First-principles data

We ran DFT (r2SCAN) on Si7Ge (space group P-43m, No. 215) and found that its theoretical lowest direct bandgap is 0.604 eV.
When zincblende aluminum phosphide (space group F-43m, No. 216) is calculated with HSEsol, the theoretical lowest direct bandgap is 4.104 eV. Experiment gives AlP (F-43m) a smallest direct gap of 3.62 eV (zincblende, 300 K, excitonic gap, photoluminescence).
We ran rSCAN on a sheet of AlIn4GaTe3Se3 (+0.75% biaxial strain in its plane) and found that its theoretical lowest direct bandgap is 1.832 eV.
When SiGe5P8 (space group Pm, No. 6) is calculated with hybrid DFT (HSE06), the theoretical lowest direct bandgap is 0.498 eV.
We ran hybrid DFT (HSE06) on Cu4In3GaO8 (space group C2/m) and found that its theoretical lowest direct bandgap is 2.005 eV.
When NaLiCl2 (space group P4/mmm) (-3% biaxial strain in the (001) plane) is calculated with DFT (PBEsol), the theoretical lowest direct bandgap is 5.394 eV.
When LiCu3Al4O8 (space group C2, No. 5) is calculated with DFT (r2SCAN), the theoretical lowest direct bandgap is 1.739 eV.
When B2TaNbO8 (space group I-4m2, No. 119) is calculated with HSE06@PBE, the theoretical lowest direct bandgap is 5.270 eV.
We ran DFT (PBEsol) on HfSi5N8 (space group Pm) (+2.4% biaxial strain in the (001) plane) and found that its theoretical lowest direct bandgap is 3.051 eV.
When SrMg2CdH8 (space group P-3m1, No. 164) is calculated with HSE03, the theoretical lowest direct bandgap is 3.044 eV.
When AlCuO2 (space group P6_3/mmc, No. 194) (on the lattice of ScCuO2) is calculated with DFT (PBE), the theoretical lowest direct bandgap is 1.599 eV.
We ran PBE+D3(BJ) on BaS2 (barium disulfide) (space group I4/mmm, No. 139) and found that its theoretical lowest direct bandgap is 1.321 eV.
When Zn2STe (space group R3m, No. 160) is calculated with DFT (PBEsol), the theoretical lowest direct bandgap is 0.270 eV.
When SnO2 (space group P42/nmc) is calculated with r²SCAN+rVV10, the theoretical lowest direct bandgap is 1.821 eV. When SnO2 (rutile, P42/mnm) is measured, the band gap is 3.5 eV.
We ran DFT-LDA on SrHfS3 (strontium hafnium sulfide) (space group P3m1, No. 156) and found that its theoretical lowest direct bandgap is 1.573 eV.
We ran vdW-DF-cx on Cu2GaBS4 (space group I-4, No. 82) (on the lattice of Cu2GaBSe4) and found that its theoretical lowest direct bandgap is 0.834 eV.
When B4N3P (space group R-3m, No. 166) (+3% shear strain between [1-100] and [11-20]) is calculated with HSE06@PBE, the theoretical lowest direct bandgap is 3.865 eV.
When MgZnO2 (space group P3m1, No. 156) (-1.5% biaxial strain in the (0001) plane) is calculated with GW (G0W0 from PBEsol), the theoretical lowest direct bandgap is 3.618 eV. As measured, MgZnO2 (alloy, P63mc) has a band gap of 4.5 eV (film).
When K3ClI2 (space group P-3m1, No. 164) (+2.4% biaxial strain in the (11-20) plane, other dimensions held) is calculated with PBE0, the theoretical lowest direct bandgap is 5.342 eV.
When Au3TaS2Te2 (space group Cmm2) (-2.4% biaxial strain in the (010) plane, other dimensions held) is calculated with DFT (PBEsol), the theoretical lowest direct bandgap is 1.172 eV.
When BaMoS4 (space group I4_1/a, No. 88) (-3% uniaxial strain along [001], other dimensions held) is calculated with HSE06@PBE, the theoretical lowest direct bandgap is 2.079 eV.
When WMoS2Te2 (space group P3m1, No. 156) is calculated with rVV10, the theoretical lowest direct bandgap is 1.170 eV.
We ran HSE06@PBE on Cd2SSe (space group P-4m2, No. 115) (-1.5% biaxial strain in the (001) plane) and found that its theoretical lowest direct bandgap is 1.606 eV.
When a sheet of Bi2As2SeS3Te2 is calculated with hybrid DFT (HSE06), the theoretical lowest direct bandgap is 1.262 eV.